AgNiCuAl in P4mm was studied in PET-OMat-S (machine-learned potential), where its atomic volume equals 13.5 Å^3/atom. Within PET-MAD-S 1.6 (machine-learned potential), HfMoAs4 in Cm is found to have an atomic volume of 18.6 Å^3/atom. Measurements on Sb2Se2Te (R3m) find a volume of 28.79 Å³/atom (diffraction). Within PET-MAD-S 1.6+D3(BJ) (machine-learned potential), Sb2Se2Te in R3m is found to have an atomic volume of 28.9 Å^3/atom. TaVN2 in P-6m2 was studied in PBE, where its atomic volume equals 9.9 Å^3/atom. minrecordite CaZnC2O6 was studied in r2SCAN, where its atomic volume equals 10.7 Å^3/atom. Experimentally, AuZn (Pm-3m) has a volume of 15.58 Å³/atom (diffraction). AuZn in R-3m was studied in PET-MAD-S 1.6 (machine-learned potential), where its atomic volume equals 16.1 Å^3/atom. CsK3Se6 in Cm was studied in PBEsol, where its atomic volume equals 30.7 Å^3/atom. In experiments on NaLiV2O6 (C2/c), the volume is 13.27 Å³/atom (diffraction). Within MACE-MPA-0 (machine-learned potential), NaLiV2O6 in C2/c is found to have an atomic volume of 14.6 Å^3/atom. When BN (F-43m) is measured, the volume is 5.91 Å³/atom (diffraction). Within r2SCAN+rVV10, BN (boron nitride) in P-6m2 is found to have an atomic volume of 8.7 Å^3/atom. Sc3Ga5BAl3N12 in P31m was studied in MACE-MPA-0 (machine-learned potential), where its atomic volume equals 11.5 Å^3/atom. CuCrTe2 in P-4m2 was studied in rev-vdW-DF2, where its atomic volume equals 24.4 Å^3/atom. In2GaAlSb4 in Cm was studied in PET-OMat-S (machine-learned potential), where its atomic volume equals 33.2 Å^3/atom. InGaAlAs3 in P3m1 was studied in PBE, where its atomic volume equals 25.6 Å^3/atom. Fe2InSb in P21 was studied in PET-OMat-S (machine-learned potential), where its atomic volume equals 17.6 Å^3/atom. TaP2 (tantalum diphosphide) in C2/m was studied in PET-OMat-S+D3(BJ) (machine-learned potential), where its atomic volume equals 15.5 Å^3/atom. Hg3Zn3Se3Te2S in P31m was studied in r2SCAN+D3(BJ), where its atomic volume equals 26.8 Å^3/atom.